MgTi2Cr (space group P4/mmm)
functional: optB88-vdW
volume: 16.7 Å³ per atom

K2AgNbO4 (space group I-4)
functional: hybrid DFT (HSE06)
computed band gap: 3.86 eV

MgPbF6 (space group R-3)
functional: DFT (r2SCAN)
lattice constant c: 14.16 Å
density: 5.220 g/cm³
mean distance to the nearest neighbour: 1.994 Å
measured: a = 5.25, c = 13.96 Å

YZrNi4Al2 (space group P-6m2)
functional: BLYP
energy of formation: -0.67 eV per atom

CuAuMnGeSe4 (space group I-4)
functional: SCAN
density of states within about 0.4 eV of the Fermi level: 0.114 states/eV per atom
spin polarisation near the Fermi level: 31.09 %
largest spin moment on one atom: 4.370 μB

Ta2Nb2As5P3 (space group P1)
functional: DFT-PBEsol
transverse speed of sound in a polycrystal: 3.561 km/s
elastic Debye temperature: 456.8 K

ZrGeSb (space group P4/nmm), +2% uniaxial strain along [001]
functional: DFT-PBEsol
volume: 20.8 Å³ per atom

Sc3AlN4 (space group I4/mmm), -0.5% biaxial strain in the (001) plane
functional: SevenNet-l3i5 (machine-learned potential)
volume: 10.8 Å³ per atom

Nb3Ru6MnFe2 (space group Immm)
functional: DFT (LDA)
spin polarisation near the Fermi level: -5.59 %
largest spin moment on one atom: 3.294 μB

HfTi2In3 (space group P-3m1)
functional: MS-B86bl
remark: doubtful: it includes the strain energy of another functional's geometry
energy of formation: -0.09 eV per atom

CaCdNH (space group P63mc)
functional: DFT (LDA)
computed band gap: 1.13 eV

Si5GeSn4 (space group I-4m2)
functional: PET-OMat-S (machine-learned potential)
volume: 26.7 Å³ per atom

ordered In2P0.5As0.5Bi (space group P-42m)
functional: B3LYP
computed band gap: 0.00 eV

IrPdCuAl (space group F-43m)
functional: DFT-PBEsol
density of states within about 0.2 eV of the Fermi level: 0.377 states/eV per atom
mean Fermi velocity: 5.411 10⁵ m/s

GaAl2As3 (space group C222)
functional: PET-OMAD-S (machine-learned potential)
shear modulus (Hill average): 36.74 GPa
Young's modulus (Hill average): 92.95 GPa
Poisson's ratio (Hill average): 0.265
Vickers hardness (empirical estimate): 5.547 GPa
longitudinal speed of sound in a polycrystal: 5.220 km/s
transverse speed of sound in a polycrystal: 2.951 km/s

CaLaPdCu (space group F-43m)
functional: DFT-PBEsol
density of states within about 0.2 eV of the Fermi level: 0.646 states/eV per atom
mean Fermi velocity: 4.967 10⁵ m/s
shear modulus (Hill average): 24.77 GPa
Young's modulus (Hill average): 65.75 GPa
elastic constant C11: 95.54 GPa
elastic constant C12: 47.53 GPa

ZnSeO4 (space group I41/a)
functional: hybrid DFT (HSE06)
computed band gap: 4.26 eV

Nb4Au (space group Fmmm)
functional: r2SCAN+SOC
density of states within about 0.4 eV of the Fermi level: 0.899 states/eV per atom

L12 Ni3Sn
functional: TPSS
computed band gap: 0.00 eV
measured: Ni3Sn (P63/mmc): band gap 0 eV (a metal, no gap)

ordered Mg0.5Zn1.5GeO4 (space group Cm)
functional: rigid-ion Morse (force field)
remark: doubtful: the cell and its end members may not have kept one structure
energy of mixing from Mg2GeO4 and Zn2GeO4 in the Cmc21 structure: 4.748 meV/atom

Ta2NbPt (space group P4/mmm)
functional: DFT-PBEsol
elastic constant C13: 210.6 GPa
elastic constant C33: 276.1 GPa
elastic constant C44: 81.10 GPa
Poisson's ratio (Hill average): 0.363
longitudinal speed of sound in a polycrystal: 4.525 km/s
transverse speed of sound in a polycrystal: 2.097 km/s

Zr3S5Te (space group P3m1), at 1.5 GPa
functional: rVV10
density of states within about 0.2 eV of the Fermi level: 0.241 states/eV per atom

Ti3C (space group R-3c), on the lattice of Ti3O
functional: MACE-MPA-0 (machine-learned potential)
remark: without LO-TO splitting
top optical phonon: 584 cm⁻¹

N (space group Immm), at 4.5 GPa
functional: DFT (LDA)
volume: 12.6 Å³ per atom